Calculated properties

r²SCAN predicts that La3RhIn2Al3 in P-62m, no. 189 has a states at the Fermi level of 0.60 per eV per atom.
r2SCAN+rVV10 predicts that Ag3TeSe3Cl in R3m, no. 160 has an electron effective mass of 0.50 electron masses.
r²SCAN predicts that Ni2PtSn in P4/mmm has an electrons per atom (filled shells, Ni 3d) of 8.9, a band centre from the Fermi level (filled shells, Ni 3d) of -1.61 eV, an electrons per atom (filled shells, Pt 5d) of 9.1, a band centre from the Fermi level (filled shells, Pt 5d) of -3.80 eV, an electrons per atom (filled shells, Sn 5s) of 1.4 and a band centre from the Fermi level (filled shells, Sn 5s) of -8.46 eV.
r²SCAN gives Zr4Ir in I4/m, no. 87 a states at the Fermi level per eV per atom of its element (Zr 4d) of 0.99 and a states at the Fermi level per eV per atom of its element (Ir 5d) of 0.34.
r²SCAN predicts that ScIr5 in Cmmm (remark: metallic, and in good metals electrons carry most of the heat) has a bulk over shear modulus of 1.73, a longitudinal sound speed of 5.25 km/s, a transverse sound speed of 3.00 km/s, a mean sound speed of 3.33 km/s, a Debye temperature of 404 K and a minimum lattice thermal conductivity of 1.0 W/(m K).
r2SCAN+rVV10 predicts that C7H2BrF4NO in P-1, no. 2 has a hole mass (at 18° from the normal to the ab plane) of 3.4 m_e and a hole mass (at 7° from the normal to the bc plane) of 3.8 m_e.
r²SCAN predicts that PdAu2Zn6 in Immm has a formation energy of -0.21 eV per atom.
r²SCAN predicts that BaScMgPt2 in I-4m2, no. 119 has a reflectance (450 nm) of 41 %, a reflectance (550 nm) of 42 %, a reflectance (633 nm) of 54 % and a reflectance (650 nm) of 54 %.
r²SCAN predicts that Nb6IrPt in Pm-3, no. 200 has a mean Bader charge (Nb) of 0.73 e, a mean Bader charge (Ir) of -2.26 e and a mean Bader charge (Pt) of -2.14 e.
r2SCAN+rVV10 gives Ba2NiAs2 in C2/m, no. 12 a colour CIELAB (L*) of 68, a colour CIELAB (a*) of 1, a colour CIELAB (b*) of 6 and a colour CIELAB (C*) of 6.
r²SCAN gives Sm2OSeF2 in P63/m, no. 176 (remark: 4f levels left out) an energy above hull of 0.0 meV/atom and a density of 7.04 g/cm³.
r²SCAN predicts that SrAuGe in Pmmm, no. 47 has a resistivity times mean free path along worst axis of 24.3 ×10⁻¹⁶ Ω m².
r²SCAN predicts that HfPt6Zn in P4/mmm, no. 123 (remark: metallic, and in good metals electrons carry most of the heat) has a bulk over shear modulus of 2.62, a longitudinal sound speed of 4.37 km/s, a transverse sound speed of 2.20 km/s, a mean sound speed of 2.46 km/s, a Debye temperature of 295 K and a minimum lattice thermal conductivity of 0.79 W/(m K).
r2SCAN+U predicts that Ag4Cu2F9 in C2/c, no. 15 has a mean Bader charge (Ag) of 0.92 e, a mean Bader charge (Cu) of 1.42 e and a mean Bader charge (F) of -0.72 e.
r2SCAN+rVV10 gives C7H4O6Ru in P21/c, no. 14 an electrons per atom (filled shells, Ru 4d) of 7.0, a band centre from the valence band top (filled shells, Ru 4d) of -2.74 eV, an electrons per atom (filled shells, H 1s) of 0.6, a band centre from the valence band top (filled shells, H 1s) of -6.22 eV, an electrons per atom (filled shells, C 2p) of 2.4 and a band centre from the valence band top (filled shells, C 2p) of -5.44 eV.
r2SCAN shifted to the HSE06 gap+SOC gives Rb2LiYAt6 in Fm-3m an onset of direct absorption at 10 per μm of 3.05 eV, a direct absorption at 589 nm of 0.00 per μm and an efficiency of an ideal solar cell 0.5 μm thick by direct absorption of 6.3 %.
r²SCAN predicts that TaNi6Ga in P-6m2 has a field gradient Vzz (Ta) of -5.22 ×10²¹ V/m², a field gradient's asymmetry (Ta) of 0.00, a quadrupole coupling size (Ta) of 400 MHz, a highest NQR line (Ta) of 85.7 MHz, a field gradient Vzz (Ga) of -0.86 ×10²¹ V/m² and a field gradient's asymmetry (Ga) of 0.00.
r2SCAN+rVV10 gives Sr3PbBr6Cl2 in C2/m, no. 12 an electron density of states mass of 1.3 m_e, an effective density of conduction states at 300 K of 3.6e+19 per cm³, a distance to the next conduction band of 0.40 eV, a hole mass of 2.2 m_e, a hole density of states mass of 2.7 m_e and an effective density of valence states at 300 K of 1.1e+20 per cm³.
r²SCAN predicts that La3PdGe3 in Imm2, no. 44 has a hydrostatic bulk modulus of 70.3 GPa.
r2SCAN+rVV10 gives C10H18CaCl2F2N2O4 in P21 a hole mass (along a) of 2.3 m_e and a hole mass (along b) of 24 m_e.
r²SCAN predicts that CoBiAs in P21/c, no. 14 has a bulk modulus of 109 GPa.
r²SCAN gives CeEuCo2Ge2C in Cm a nearest neighbours (Co–C) of 1.77 Å, a nearest neighbours (Co–Ge) of 2.36 Å, a nearest neighbours (Ce–C) of 2.66 Å and a nearest neighbours (Eu–C) of 2.71 Å.
HSE gives RbZn2(BO3)Br2 in R32 a theoretical least direct gap of 5.37 eV and a theoretical band gap with spin-orbit coupling of 5.37 eV. In the lab, it shows an optical gap of 5.79 eV (UV absorption edge).
r²SCAN gives Sc4Ni3Cu in P4/mmm, no. 123 a unscreened plasma energy of free electrons of 5.48 eV, a least unscreened plasma energy over polarisations of 3.94 eV, a lowest plasmon of 13.36 eV, a plasmonic quality −ε1/ε2 at 633 nm of 0.16, a sunlight absorbed by an opaque piece of 40 % and a daylight through a 10 nm film of 51 %.